CuPt-ordered Ga0.5Al0.5As
functional: LDA
directionally averaged hole effective mass (harmonic mean): 0.137 mₑ

K3TaNb2O9 in P4/mmm
functional: PBEsol
remark: doubtful
directionally averaged hole effective mass (harmonic mean): 1.458 mₑ

MnHfO3 in R-3
functional: PBE+U
remark: doubtful
directionally averaged hole effective mass (harmonic mean): 2.689 mₑ

Ga2AlPAs2 in C2, +1.5% biaxial strain in the (001) plane
functional: PBEsol
directionally averaged hole effective mass (harmonic mean): 0.156 mₑ
strain energy per atom: 3.410 meV per atom
half-trace of the in-plane stress tensor (compression negative): 1.703 GPa

LaTa3O9 in C2/m, +2% uniaxial strain along [010], other dimensions held
functional: PBEsol
remark: doubtful
directionally averaged hole effective mass (harmonic mean): 1.624 mₑ

Li4TeSeO8 in Amm2, +3% biaxial strain in the (001) plane
functional: PBEsol
remark: doubtful
directionally averaged hole effective mass (harmonic mean): 3.046 mₑ

ordered GeSe0.5Te0.5 in Cm, +2% biaxial strain in the (010) plane
functional: GLLB-SC
directionally averaged hole effective mass (harmonic mean): 0.284 mₑ

Cu3VSe2S2 in Cmm2, +2.4% biaxial strain in the (010) plane, other dimensions held
functional: r2SCAN
directionally averaged hole effective mass (harmonic mean): 0.679 mₑ
strain energy per atom: 6.661 meV per atom
half-trace of the in-plane stress tensor (compression negative): 2.228 GPa

ordered SnSe0.5Te0.5, 2D sheet, +1% biaxial strain in its plane
functional: GLLB-SC
remark: doubtful: the k-points may have missed a band edge, or a crossing of bands
directionally averaged hole effective mass (harmonic mean): 0.112 mₑ

InGa2AlSe4 in P3m1, -2% biaxial strain in the (0001) plane
functional: PBE+D4
directionally averaged hole effective mass (harmonic mean): 0.439 mₑ

Pb2HfSnO6 in P4/mmm
functional: PBEsol
remark: doubtful
directionally averaged hole effective mass (harmonic mean): 1.694 mₑ

ordered Ba0.5Ca0.5TiO3 in Imm2, +1% biaxial strain in the (100) plane
functional: PBEsol
remark: doubtful
directionally averaged hole effective mass (harmonic mean): 1.368 mₑ

YGe2SbTe5 in P3m1, at 2 GPa
functional: rev-vdW-DF2
directionally averaged hole effective mass (harmonic mean): 0.108 mₑ

TiSiC2 in P-4m2
functional: PBE
directionally averaged hole effective mass (harmonic mean): 1.238 mₑ
Voigt–Reuss–Hill shear modulus: 61.67 GPa
Young's modulus E in the Hill approximation: 166.1 GPa
C11: 345.7 GPa
C12: 62.34 GPa

CaAsTe3 in R-3
functional: PBE+D3(BJ)
directionally averaged hole effective mass (harmonic mean): 0.396 mₑ
Voigt–Reuss–Hill shear modulus: 11.17 GPa
Young's modulus E in the Hill approximation: 27.00 GPa
C11: 47.63 GPa
C12: 15.58 GPa

ordered Zr0.5Hf0.5O2 in P-4m2, at 3 GPa
functional: r2SCAN
remark: doubtful
directionally averaged hole effective mass (harmonic mean): 1.652 mₑ

zinc-blende CuCl in F-43m
functional: PBE+U
directionally averaged hole effective mass (harmonic mean): 0.950 mₑ
Voigt–Reuss–Hill shear modulus: 12.19 GPa
Young's modulus E in the Hill approximation: 33.31 GPa
C11: 50.18 GPa
C12: 37.26 GPa
experiment: hole mass 2 m_e (experimental value from a literature table), shear modulus 8.78 GPa (zincblende, Hill average from single-crystal stiffnesses, ultrasonic pulse), Young's modulus 24.8 GPa, C11 45.4 GPa (single crystal, 300 K), C12 36.3 GPa (cubic, single crystal, 298 K)

HfGeO4 in Cmmm
functional: PW91
directionally averaged hole effective mass (harmonic mean): 1.756 mₑ

ordered NaBiS1.5Te0.5 in Cm, +0.8% uniaxial strain along [100]
functional: PBEsol+D3
directionally averaged hole effective mass (harmonic mean): 0.715 mₑ

ordered CGe0.6Si0.4 in Cm
functional: PBE
directionally averaged hole effective mass (harmonic mean): 0.372 mₑ

LiBiTi2O6 in Pmm2
functional: rSCAN
remark: doubtful
directionally averaged hole effective mass (harmonic mean): 2.330 mₑ

SrCaMg4Bi4 in P2/m
functional: PBEsol
directionally averaged hole effective mass (harmonic mean): 0.087 mₑ

Si2GeO6 in C222
functional: PBE
remark: doubtful
directionally averaged hole effective mass (harmonic mean): 3.025 mₑ

Ge2Y2Te5 in P-3m1
functional: r2SCAN+rVV10
directionally averaged hole effective mass (harmonic mean): 0.585 mₑ

polar orthorhombic HfO2 in Pca2_1, -0.8% uniaxial strain along [010]
functional: rev-vdW-DF2
directionally averaged hole effective mass (harmonic mean): 1.841 mₑ
strain energy per atom: 0.827 meV per atom
σ (uniaxial, tension positive): -2.542 GPa

CdSnGe2O7 in C2, -2.4% biaxial strain in the (001) plane
functional: LDA
directionally averaged hole effective mass (harmonic mean): 2.485 mₑ
strain energy per atom: 6.984 meV per atom
half-trace of the in-plane stress tensor (compression negative): -3.816 GPa

WMoSe4 in P-6m2, +2% biaxial strain in the (0001) plane
functional: LDA
directionally averaged hole effective mass (harmonic mean): 0.770 mₑ
strain energy per atom: 10.73 meV per atom
half-trace of the in-plane stress tensor (compression negative): 4.442 GPa

CsBa2Br5 in I4/mcm
functional: LDA
remark: doubtful
directionally averaged hole effective mass (harmonic mean): 2.529 mₑ

SrGeO3 in R32, at 15 GPa
functional: PBE
remark: doubtful
directionally averaged hole effective mass (harmonic mean): 2.061 mₑ

ZnSnO3 in R32
functional: SCAN
directionally averaged hole effective mass (harmonic mean): 1.764 mₑ

chalcopyrite-type ZnGeP2
functional: GLLB-SC
directionally averaged hole effective mass (harmonic mean): 0.217 mₑ
experiment: hole mass 0.5 m_e (260 to 430 K, transport)

YAl2N3 in Cmc2_1
functional: PBE
directionally averaged hole effective mass (harmonic mean): 1.277 mₑ